First-principles data

r²SCAN gives lithium platinum boride (LiPt3B) [P-62m] a volume of 13.8 Å³/atom. Measurements on it find a volume of 13.63 Å³/atom (diffraction).

r²SCAN predicts that cesium palladium hydride (Cs3PdH) [Pm-3m] has a ΔHf of -0.03 eV/atom.

HSE predicts that rubidium sodium tantalum oxide (RbNaTa2O6) [R3m] has a calculated bandgap energy of 3.81 eV.

GGA-PBEsol predicts that Sc5Mo4Ru6 [I4/mmm] (wavelength: 633, thickness: 10) has a smallest eigenvalue of the plasma frequency tensor of 1.69 eV, a second-largest principal plasma energy ħω_p as a fraction of the largest of 1, a 633 nm reflectivity of 57 %, a localised surface plasmon Q factor (−ε1/ε2) for 633 nm light of 0.05, a CIE L* of 80 and a CIELAB a* of -1.

r²SCAN predicts that LiInTeCl2 [Pmn2_1] has a ΔHf of -1.31 eV/atom.

r²SCAN gives Rb2TeS4 [C2/m] a high-frequency dielectric constant ε∞ of 5.66.

r²SCAN gives Rb4SnSi2Te6 [C2] a ΔHf of -0.77 eV/atom.

r²SCAN gives mercury tantalum sulfide (Hg2TaS2) [R-3m] a vF (rms) of 3.45 10⁵ m/s and an average in-plane plasma frequency (r2SCAN) of 3.47 eV.

r2SCAN+rVV10 predicts that TaSeF3 [Cc] has a total magnetic moment per atom of 0.00 μB per atom.

HSE gives bismuth tantalum oxide (BiTaO4) [P2/c] a ΔHf of -2.23 eV/atom.

r2SCAN, of the electrons alone, at long wavelengths predicts that Ag2GaBSe4 [Pc] has a birefringence δ of 0.083 and a refractive index n of 2.804.

r²SCAN predicts that Sr2ZrSi3O10 [P-1] (remark: without LO-TO splitting) has a highest phonon wavenumber at q = 0 (without LO–TO splitting) of 984 cm^-1.